Crystal  Symmetry  System  Theory  Remark  Calculated bandgap [eV]  measured
MoRh6Sn  #123  biaxial ε_∥ = -1%, (001) plane  DFT (r2SCAN)  -  0.00  -
Ca2LaRuO6  #12  -  hybrid DFT (HSE06)  -  2.21  -
C15 TiCo2  -  -  hybrid DFT (HSE06)  -  0.00  -
InGa3N3As  #160  -  SCAN  -  0.00  -
CrAg4  #2  -  DFT (PBEsol)  -  0.00  -
SrBi2S4  #63  -  PBE0  -  2.17  -
LiS (lithium disulfide)  #194  biaxial ε_∥ = +3%, (0001) plane  MN15  -  4.55  -
tetragonal strontium stannate  -  -  hybrid DFT (HSE06)  -  3.53  SrSnO3 (perovskite, Pnma): optical gap = 4.06 eV
C6H18Si2Te  #15  -  HSE06+D3  -  4.90  -
CoSnTe  #14  at the lattice parameters of RhSnTe  DFT (r2SCAN)  doubtful: the gap is so narrow that the bands may be crossed or inverted  0.11  -
La2GeI2  #166  under 2 GPa  r2SCAN+rVV10  -  0.47  -
V4MnMo3  #123  ordered P4/mmm structure with 50% unlike-atom pairs  DFT (PBEsol)  -  0.00  -
In2SnSTe2  #156  -  r2SCAN+SOC  -  0.00  -
TiMnFePt  #216  -  PBEsol+DMFT  -  0.00  -
Cs2LiAlH6  #225  -  DFT (r2SCAN)  -  2.75  -
TiSi2-type RuAl2  -  +2% equibiaxial strain in (001), other strain components zero  HSE12  -  0.85  unstrained RuAl2 (Fddd): band gap = 0.3 eV (polycrystal, 95% dense, Arrhenius fit of resistivity above 500 K)
Zn3In2Se6  #146  -  DFT (PBEsol)  -  0.84  -
BaPbTi2O6  #38  under 5 GPa  hybrid DFT (HSE06)  -  3.26  -
CuSn2Te3  #71  uniaxial strain ∥ [100]: +2.4%  DFT-LDA  -  0.00  -
C12H24N2S2  #2  -  DSH  -  4.87  -
Hf6HgBi2  #189  at the lattice parameters of Hf6ZnBi2  hybrid DFT (HSE06)  -  0.00  -
Cu2VAlO4  #164  -  MS-PBEl  -  0.00  -
NbZnNO  P4/nmm  -  DFT (PBEsol)  -  0.00  -
Lu6O3N2  #12  biaxial ε_∥ = -0.75%, (100) plane  hybrid DFT (HSE06)  -  0.00  -
WMoSe3Te  P-3m1  -  DFT-LDA  -  0.71  -
ordered Sn0.25Ge0.75Te  #47  under 2 GPa  DFT (PBEsol)  -  0.00  -
Mn5FeCo6  #65  -  DFT (PBEsol)  -  0.00  -
fluorite titanium dioxide  #225  -  WC  -  1.09  TiO2 (anatase, I41/amd): band gap = 3.23 eV
AlB4N5  I-4  +3% uniaxial strain along [001], other dimensions held  hybrid DFT (HSE06)  -  5.09  -
CdInAlSe4  #82  -  DFT (PBEsol)  -  1.34  -
ZrPtSe4  #10  -  hybrid DFT (HSE06)  -  0.60  -
brannerite-type ZnV2O6  C2/m  -  HSE12  -  4.09  band gap = 2.09 eV (powder, diffuse reflectance)